With HSE06, we obtain for BiNiO2F (#9) a HSE06 mean altermagnetic band splitting of 0.055 eV.
Calculations on Li3LaAs2 (#164) with G0W0 with spin-orbit coupling yield a computed electronic band gap of 0.8 eV.
With HSE06, we obtain for La2AcMnPO3Te (#129) a net magnetization of 0.0 μB/atom.
As measured, GaAl3O6 (alloy, R-3c) has a band gap of 7.88 eV (film, XPS energy-loss onset). With HSE06, we obtain for GaAl3O6 (#2) a computed direct band gap of 5.95 eV, a density of 4.27 g/cm3 and an energy relative to competing phases of 11 meV per atom.
With r2SCAN+rVV10, we obtain for PdIn2SiSe6 (#2) a formation energy from the elements of -0.5 eV atom⁻¹.
Calculations on SrZn2MoN4 (#19) with r2SCAN yield a formation energy from the elements of -0.5 eV atom⁻¹.
With r2SCAN, we obtain for Ca3RuCu2 (#193) a density of 3.97 g/cm3, an energy relative to competing phases of 125 meV per atom, a cohesive energy per atom of 3.34 eV atom⁻¹ and a N(E_F) of 0.47 per eV per atom.
With r2SCAN, we obtain for a (10-11) slab of barium antimonate (#162) a surface energy per unit area of 0.9 J/m².
With r2SCAN, we obtain for LaAlGe3 (#160) a computed electronic band gap of 0.0 eV.
With r2SCAN, we obtain for Cr5B (#164) a formation energy from the elements of 0.2 eV atom⁻¹.
With r2SCAN, we obtain for a (11-2) slab of Be4Ni3Al5O16 (#1) (remark: may be polar) a surface energy per unit area of 1.8 J/m².
Calculations on KCrN2 (#155) with r2SCAN yield a formation energy from the elements of -0.5 eV atom⁻¹.